Computed values

Compound	Space group	System	Method	Result	experimental value
H4ZnO2F2	#12	-	hybrid DFT (HSE06)	theoretical smallest direct gap 6.727 eV	-
CuNbO3	#14	+2% biaxial strain in (001), no Poisson relaxation	evGW@r²SCAN	theoretical smallest direct gap 1.861 eV; median energy of the optical transitions 5.749 eV	unstrained CuNbO3 (C2/m): smallest direct gap = 2.09 eV (powder, diffuse reflectance)